DFT results

Formula; Space group; System; experiment; Method; Result
tetragonal Ba₂HfS₄; I4/mmm, #139; -; -; HSE06; calculated least direct gap 1.83 eV
monoclinic HfZrSeS₅; Pm, #6; -; -; r2SCAN; net magnetic moment 0.00 μB per atom
cubic Na₃SbSe₃; P2₁3, #198; -; -; r2SCAN+rVV10; "change of the mean refractive index with pressure 66.31 10⁻³ per GPa; largest stress-optic coefficient 27.86 per TPa; largest acousto-optic figure of merit for longitudinal sound 124.71 10⁻¹⁵ s³/kg; largest Brillouin figure n⁷p²/ρv 1949 10⁻⁹ m² s/kg"
monoclinic AgHg₃Te₃I; Cm, #8; -; -; r2SCAN; formation energy -0.20 eV per atom
Ta6GaSn; Pm-3; -; -; r2SCAN; volume 17.9 Å³ per atom
orthorhombic Au₂BrCl; Pmma, #51; -; -; r2SCAN+rVV10; net magnetic moment 0.00 μB per atom
orthorhombic Y₃GaO₆; Cmc2₁, #36; start: r²SCAN; band gap 5.49 eV (powder, UV-visible absorption); G0W0@r2SCAN; "least direct gap by G0W0 from r2SCAN 6.19 eV; excess of the least direct gap over the band gap by G0W0 from r2SCAN 0.15 eV"
trigonal CaCd₂Sb₂; P3̄m1, #164; -; -; r2SCAN; electronic permittivity by r2SCAN 13.34
Sc2NH2; P-3m1; -; -; PBEsol with the coupling to phonons; Sommerfeld coefficient γ 4.37 mJ/(mol K²)
monoclinic TlNiTiTe₃; P2₁/m, #11; -; -; r2SCAN+rVV10; net magnetic moment 0.00 μB per atom
NaTl2F3; R3m; -; -; r2SCAN+rVV10; net magnetic moment 0.00 μB per atom
orthorhombic ammoniated mercury (Hg(NH₂)Cl); Pmma, #51; -; -; HSE06; calculated least direct gap 3.95 eV